Computed values

rhombohedral Cu₂TiCl₆ (space group No. 146)
functional: rVV10
formation energy from the elements: -1.24 eV per atom

tetragonal Ta₂NbPt (space group No. 123)
functional: PET-OMat-S (machine-learned potential)
formation energy from the elements: -0.33 eV per atom

trigonal RbScGeBr₆ (space group No. 149)
functional: LAK
formation energy from the elements: -1.66 eV per atom

monoclinic PbB₂S₂OF₂ (space group No. 8)
functional: rVV10
formation energy from the elements: -1.68 eV per atom

Y4BNS2 (space group P2/m)
functional: HSE06
remark: doubtful: it includes the strain energy of another functional's geometry
formation energy from the elements: -1.66 eV per atom

tetragonal Ti₅TaAu₂ (space group No. 115)
functional: HSE06
formation energy from the elements: -0.32 eV per atom

tetragonal ordered MgS₀.₅Te₀.₅ (space group No. 122)
functional: r2SCAN
formation energy from the elements: -1.33 eV per atom

tetragonal Pb₄CdTeSe₄ (space group No. 87)
functional: HSE06
formation energy from the elements: -0.56 eV per atom

trigonal Ga₂AlAsSb₂ (space group No. 156)
functional: MS-PBEl
formation energy from the elements: -0.19 eV per atom

Ni4NbWAl6 (space group C2/m)
functional: MS-PBEl
formation energy from the elements: -0.38 eV per atom

monoclinic KMgCuS₂ (space group No. 13)
functional: MS-B86bl
remark: doubtful: it includes the strain energy of another functional's geometry
formation energy from the elements: -0.99 eV per atom

triclinic ordered PdAl₀.₅Ga₀.₅Te₄ (space group No. 2)
functional: SG4
formation energy from the elements: -0.30 eV per atom

cubic Mg₂ScPd (space group No. 216)
functional: HSE06
formation energy from the elements: -0.46 eV per atom

orthorhombic SnPb₃STe₃ (space group No. 25)
functional: r2SCAN
formation energy from the elements: -0.47 eV per atom

orthorhombic ordered Ba₀.₅Sr₀.₅SbO₂Cl (space group No. 38)
functional: LDA
formation energy from the elements: -2.44 eV per atom

hexagonal Ti₂WCu₆ (space group No. 191)
functional: MS2
formation energy from the elements: -0.01 eV per atom

hexagonal Mg₂Y (space group No. 191)
functional: PBEsol
formation energy from the elements: -0.07 eV per atom
experimental value: Mg2Y (P63/mmc): formation enthalpy -42.61 kJ/mol (calorimetry)

rhombohedral MgSnTe₂ (space group No. 166)
functional: PET-OMAD-S (machine-learned potential)
formation energy from the elements: -0.55 eV per atom

monoclinic TiGeO₄ (space group No. 12)
functional: TM
remark: doubtful: it includes the strain energy of another functional's geometry
formation energy from the elements: -2.40 eV per atom

orthorhombic CuAsS₂ (space group No. 62)
functional: r²SCAN+D3(BJ)
remark: doubtful: it includes the strain energy of another functional's geometry
formation energy from the elements: -0.28 eV per atom

Y4C2SbP (space group P-6m2)
functional: r²SCAN-L
formation energy from the elements: -0.88 eV per atom

Ta2HfVN4 (space group P4mm)
functional: HSE06
remark: doubtful: it includes the strain energy of another functional's geometry
formation energy from the elements: -1.16 eV per atom

monoclinic Cu₂CdSnSTe₃ (space group No. 8)
functional: PET-OMat-S (machine-learned potential)
formation energy from the elements: -0.26 eV per atom

Al5P3Se3 (space group Pmm2)
functional: r2SCAN
formation energy from the elements: -0.86 eV per atom

orthorhombic MoTi₃N₄ (space group No. 47)
functional: r2SCAN
formation energy from the elements: -1.52 eV per atom

orthorhombic AgHS (space group No. 39)
functional: PET-OMat-S+D3(BJ) (machine-learned potential)
remark: doubtful: it relaxed to a cell whose proportions differ from the given one's by over 8%
formation energy from the elements: -0.13 eV per atom

monoclinic Sc₃BiSe₄Te₂ (space group No. 8)
functional: r²SCAN+rVV10
formation energy from the elements: -1.42 eV per atom

rhombohedral In₃Al₄P₆As (space group No. 160)
functional: PBEsol
formation energy from the elements: -0.38 eV per atom

rhombohedral Sn₃SbO₄F₃ (space group No. 146)
functional: LDA
remark: doubtful: it includes the strain energy of another functional's geometry
formation energy from the elements: -1.90 eV per atom

monoclinic ordered Ba₀.₅Sr₁.₅MgAs₂ (space group No. 8)
functional: HSE06
formation energy from the elements: -1.19 eV per atom

orthorhombic Nb₂S₅ (space group No. 43)
functional: PBEsol
formation energy from the elements: -0.63 eV per atom

HgCdZn6Se8 (space group P-42m)
functional: PBEsol
formation energy from the elements: -0.59 eV per atom